1. HgCd₅Se₄Te₂ (No. 156), neutral O interstitial, 36-atom supercell, elemental reference states: HSE06 (remark: doubtful: it includes the strain energy of another functional's geometry) formation energy E_f 0.16 eV
2. MoHf₂O₆ (No. 12), vanadium substitutional on Hf, 12.5% V-doped: r2SCAN a-axis length 15.35 Å, b 3.276 Å, c lattice constant 4.060 Å, avg. dopant–NN distance (7 neighbors) 2.119 Å, ΔV_atom/V_atom -1.519 %
3. SnZn₂Pd₄Ge (No. 123), Ni substitutional on Zn (8-fold site), substituted fraction x = 1/8: r2SCAN a-axis length 4.349 Å, c lattice constant 6.385 Å, avg. dopant–NN distance (8 neighbors) 2.650 Å, ΔV_atom/V_atom -1.133 %
4. zinc metagermanate ilmenite, Nb substitutional on Ge, 12.5% Nb-doped: r2SCAN a-axis length 5.020 Å, c lattice constant 13.84 Å, avg. dopant–NN distance (6 neighbors) 2.040 Å, ΔV_atom/V_atom 2.056 %
5. scheelite-type barium tungstate (No. 88), Na substitutional on Ba, substituted fraction x = 1/8: r2SCAN net magnetic moment of the simulation cell (spin only) 1 Bohr magnetons, max. atomic spin moment m_s 0.069 Bohr magnetons
6. Al₆Ni₂CoRu₃ (No. 38), neutral Ru vacancy (next to 8 Al, 1 Ni and 5 Ru), calculated in a cell of 24 atoms: PBEsol DOS near E_F (about ±0.4 eV) 0.390 states/eV per atom
7. Cr₃V (No. 63), (001) surface, 8.1 Å slab: r2SCAN electron work function 4.85 eV
8. GaAl₃Cu₄Ag₄Ti₄ (No. 215): r2SCAN atomic volume 15.0 Å³ per atom
9. NiPt₂Fe (No. 12): HSE12s (remark: doubtful: the cell isn't fully relaxed) theoretical E_g 0.00 eV
10. FeNi₃ (No. 8): PBEsol DOS near E_F (about ±0.4 eV) 1.067 states/eV per atom, spin polarization ratio near the Fermi energy -59.59 %, max. atomic spin moment m_s 2.656 Bohr magnetons; vs measured: FeNi3 (Pm-3m): ordered moment 2.75 μB (for Fe, neutron diffraction)
11. Ga₃In₅P₅Sb₃ (No. 1): r2SCAN a-axis length 4.217 Å, b 7.312 Å, c lattice constant 14.52 Å
12. BiSb₃Te₆ (No. 44), (100) surface, 6.5 Å slab: r2SCAN+SOC electron work function 4.61 eV
13. ZrSn3S8 (P3m1), Pb substituting for Sn (site 3 of 3), 11.1% Pb: HSE12s theoretical widest DOS gap near the Fermi level E_F 1.694 eV, theoretical HOMO-LUMO gap 1.694 eV
14. Ni₂Gd₂Mg₃ (No. 65): HSE06 net magnetic moment μ 2.09 μ_B/atom
15. PtRh₃ (No. 194), neutral Rh-on-Pt antisite defect, calculated in a cell of 24 atoms: HSE06 DOS near E_F (about ±0.4 eV) 1.456 states/eV per atom
16. FeMnSi₂ (No. 225), In substitutional on Si, substituted fraction x = 1/16: PBEsol DOS near E_F (about ±0.4 eV) 0.790 states/eV per atom, spin polarization ratio near the Fermi energy -11.98 %
17. Ga2Al3As5 (Cm), (010) surface, 4.0 Å film: HSE06 mean NN distance 2.391 Å, height difference between the highest and lowest nuclei in the film 2.474 Å, shortest nearest-neighbor distance 2.390 Å
18. HfCa₃Sr₃O₈ (No. 12): LDA (remark: doubtful: it includes the strain energy of another functional's geometry) ΔE_mix vs. Fm3̄m Sr₆HfO₈ and Fm3̄m Ca₆HfO₈ 31.26 meV per atom
19. IrTa (No. 51): r2SCAN heat of formation -0.64 eV atom⁻¹
20. Y3Al2N5 (Immm): SevenNet-0 (machine-learned potential) highest phonon frequency at q = 0 for the cell used in the calculation 655.1 cm-1
21. Hf5Si4 (P41212), Zr substituting for Hf (6-fold site), 1 in 20: HSE06 DOS near E_F (about ±0.4 eV) 0.407 states/eV per atom
22. Al₇RhRu₆ (No. 123), Ni substitutional on Ru (site 3 of 3), 16.7% Ni-doped: r2SCAN+SOC DOS near E_F (about ±0.4 eV) 0.575 states/eV per atom
23. CaTiGeO5 (C2/c), Ga substituting for Ge, 1 in 4: PBE0 theoretical widest DOS gap near the Fermi level E_F 3.575 eV, theoretical HOMO-LUMO gap 0.000 eV, net magnetic moment of the simulation cell (spin only) 1 Bohr magnetons, max. atomic spin moment m_s 0.350 Bohr magnetons
24. W₃NbHf₄C₆ (No. 1): PET-OMAD-S (machine-learned potential) B_0 217 GPa
25. Mg₃BeS₄ (No. 121): M05 theoretical E_g 5.84 eV
26. Cu₂Au₃ (No. 12), (001) surface, 13.4 Å slab: HSE03+SOC theoretical E_g 0.00 eV
27. Al₂InAsSb₂ (No. 44), (010) surface, 12.9 Å slab: HSE06 theoretical min. direct gap 1.726 eV
28. Fe₄TiMg (No. 216): PBEsol+DMFT maximum PM-phase persistent d-shell moment 1.195 Bohr magnetons, largest equal-time local magnetic moment of any d shell 2.104 Bohr magnetons
29. SnSi₅C₂ (No. 25): PET-OMat-S (machine-learned potential) atomic volume 14.9 Å³ per atom
30. Fe₂ScBa₃O₉ (No. 164): HSE12s max. atomic spin moment m_s 3.747 Bohr magnetons
31. hexacyanocobaltic acid (CoC₆N₆H₃) (No. 162): HISS theoretical widest DOS gap near the Fermi level E_F 7.762 eV, theoretical HOMO-LUMO gap 7.762 eV
32. MnPbNa₂Cl₆ (No. 146), Sb substitutional on Mn, substituted fraction x = 1/4: PBEsol net magnetic moment of the simulation cell (spin only) 16 Bohr magnetons, max. atomic spin moment m_s 4.427 Bohr magnetons